Simulation summary

cubic H3Y, -1.2% (001) biaxial strain
functional: DFT (PBEsol)
theoretical band-gap energy: 0.0 eV
expt.: unstrained H3Y (P-3c1): band gap 2.45 eV

MgO2Sn (P3m1)
functional: DFT (PBEsol)
theoretical band-gap energy: 1.0 eV

Ga2Ge2O5 (P-3m1)
functional: DFT (r2SCAN)
theoretical band-gap energy: 0.8 eV

ordered Ga0.8Al0.2Bi (I-4)
functional: DFT (PBEsol)
theoretical band-gap energy: 0.0 eV

PbSnSeTe (R3m), at 1 GPa
functional: DFT (PBEsol)
remark: doubtful: the gap is so narrow that the bands may be crossed or inverted
theoretical band-gap energy: 0.1 eV

β-quartz BeF2
functional: DFT (r2SCAN)
theoretical band-gap energy: 8.9 eV

zincblende Si0.5Ge0.5
functional: hybrid DFT (HSE06)
theoretical band-gap energy: 1.1 eV
expt.: Si0.5Ge0.5 (alloy, amorphous): optical gap 1.43 eV (film, hydrogenated a-Si,Ge:H, about 50 at.% Ge, magnetron sputtered, Tauc plot)

SnSi5 (I-4m2), on the lattice of GeSi5
functional: DFT (LDA)
remark: doubtful: so small a gap may close between the k-points
theoretical band-gap energy: 0.0 eV

SSe3TiW (P3m1), -4.5% (0001) biaxial strain
functional: DFT (LDA)
theoretical band-gap energy: 0.0 eV

BrO2Ta (P4/mmm)
functional: DFT (r2SCAN)
theoretical band-gap energy: 1.6 eV

SrPbLa4O8 (Amm2)
functional: hybrid DFT (HSE06)
theoretical band-gap energy: 4.2 eV

As2LaRh2 (P4/nmm)
functional: vdW-DF
theoretical band-gap energy: 0.0 eV
expt.: band gap 0 eV (tetragonal CaBe2Ge2-type, metallic, no gap)

Al2O6PbTi (I-42m)
functional: HSE03
theoretical band-gap energy: 1.7 eV

OSn (Pmn2_1), +1.2% (010) biaxial strain
functional: HSE06@PBE
theoretical band-gap energy: 2.2 eV
expt.: unstrained OSn (P4/nmm): band gap 0.7 eV (indirect, optical absorption)

CuAu-ordered GaAs0.5Sb0.5 (P-4m2), +2.4% (001) biaxial strain, out-of-plane dimension fixed
functional: PBE0
remark: doubtful: the run may have ended in a false, metastable or unconverged electronic or spin state
theoretical band-gap energy: 0.4 eV
expt.: unstrained GaAs0.5Sb0.5 (alloy, F-43m): band gap 0.81 eV

ordered In0.25Al0.75N (P3m1), lattice parameters set to InGa3N4 values
functional: revPBE
theoretical band-gap energy: 1.3 eV